Computed values

Within r2SCAN+U, NiO6SiW (P1) is found to have a formation energy of -2.29 eV per atom. Within r2SCAN+U+rVV10, K2O9S2V (Cc) is found to have a volume of 13.9 Å³ per atom. Within DFT (r2SCAN), B2FeMn (Amm2) is found to have a bulk modulus of 240 GPa. Ag2FO (Cmcm) was studied in DFT (r2SCAN), where its volume equals 14.3 Å³ per atom. a (11-22)-oriented HfMn3NbZn surface (P63mc) was studied in DFT (r2SCAN), where its surface energy equals 2.13 J/m². a (1 1 -4)-oriented ordered Cd0.5Zn0.5Sb surface (P21/m) was studied in DFT (r2SCAN), where its work function equals 4.80 eV. Within r2SCAN+rVV10, CuPCl (Cmcm) is found to have a volume of 19.1 Å³ per atom. AlMn2Nb (Fm-3m) was studied in DFT (r2SCAN), where its largest atomic moment equals 3.30 μB, its magnetisation equals 1.01 T, its size of the spin polarisation at Fermi level equals 2 % and its lead of parallel spins over the best other order equals 120 meV per magnetic atom. Within r2SCAN+D4, Br2C2Cd (P-3m1) is found to have a shear modulus of 23 GPa and a Young's modulus of 57 GPa. Within G₀W₀@r2SCAN (with r2SCAN's spin-orbit coupling added), RbZnSb (P63/mmc) is found to have a calculated least direct gap by G0W0 with spin-orbit coupling of 1.15 eV and a calculated excess of the least direct gap over the band gap by G0W0 with spin-orbit coupling of 0.00 eV. Hf2NbFe (R-3m) was studied in DFT (r2SCAN), where its volume equals 18.5 Å³ per atom. TiNbMn3Fe (P63mc) was studied in DFT (r2SCAN), where its volume equals 13.5 Å³ per atom. Within hybrid DFT (HSE06), inverse spinel magnesium aluminate (P4122) (no spin) is found to have a volume of 9.2 Å³ per atom. Experimentally, MgAl2O4 (Fd-3m) has a volume of 9.45 Å³/atom (diffraction). BaCoF4 (Cmc21) was studied in r2SCAN+U, where its volume equals 14.9 Å³ per atom. In the lab, it shows a volume of 15.11 Å³/atom (296 K, diffraction). Ir2O7Ru (Immm) was studied in r2SCAN+rVV10, where its density equals 8.67 g/cm³, its energy above competing phases equals 93 meV/atom, its cohesive energy equals 5.07 eV/atom and its states at Fermi level equals 0.35 per eV per atom. Within DFT (r2SCAN), CMn2Mo (Cmcm) is found to have a bulk modulus of 169 GPa. Within DFT (r2SCAN), MnNiSc6 (Pnma) is found to have a largest atomic moment of 3.63 μB, a magnetisation of 0.00 T, a size of the spin polarisation at Fermi level of 0.00 % and a lead of parallel spins over the best other order of -15 meV per magnetic atom. Hf4S5 (Pmn21) was studied in r2SCAN+rVV10, where its calculated band gap equals 0.00 eV. Mn2NiY2 (Cmce) was studied in DFT (r2SCAN), where its density equals 5.56 g/cm³, its energy above competing phases equals 114 meV/atom, its cohesive energy equals 3.96 eV/atom and its states at Fermi level equals 0.83 per eV per atom. Within hybrid DFT (HSE06), AgCr2Na2O8 (P-1) is found to have a largest atomic moment of 0.48 μB, a magnetisation of 0.00 T and a lead of parallel spins over the best other order of -17 meV per magnetic atom. Within r2SCAN+rVV10, Bi2O7Ru (P-1) is found to have a formation energy of -0.96 eV per atom. Within r2SCAN+rVV10, Bi5Ta3 (P4/mmm) is found to have a density of 12.33 g/cm³, an energy above competing phases of 339 meV/atom, a cohesive energy of 4.38 eV/atom and a states at Fermi level of 0.68 per eV per atom. Zn2MoTc2N6 (Cm) was studied in DFT (r2SCAN), where its volume equals 10.2 Å³ per atom. Within DFT (r2SCAN), MgO6Sr3Tc (R-3c) is found to have a formation energy of -2.72 eV per atom. Na4Mg4Pb3 (I4/mmm) was studied in DFT (r2SCAN), where its volume equals 25.8 Å³ per atom. Li6Cd2O2(O2)3 (R3m) was studied in r2SCAN+rVV10, where its net magnetic moment equals 0.00 μB per atom. InN5Zr3 (Cm) was studied in DFT (r2SCAN), where its density equals 6.04 g/cm³, its energy above competing phases equals 102 meV/atom and its cohesive energy equals 6.15 eV/atom. Within DFT (r2SCAN), GaMo3N5 (P31m) is found to have a volume of 10.8 Å³ per atom. CrMo2Si2 (P4/mbm) was studied in DFT-PBEsol, where its largest atomic moment equals 1.95 μB, its magnetisation equals 0.00 T, its size of the spin polarisation at Fermi level equals 0.00 % and its lead of parallel spins over the best other order equals -82 meV per magnetic atom. half-Heusler FeSbTi was studied in DFT (r2SCAN), where its formation energy equals -0.36 eV per atom. Within DFT (r2SCAN), CrGeO3(OH) (Cc) is found to have a net magnetic moment of 0.00 μB per atom. NaNiO4Ru (Pmc21) was studied in r2SCAN+U, where its density equals 5.64 g/cm³, its energy above competing phases equals 16 meV/atom and its states at Fermi level equals 0.10 per eV per atom.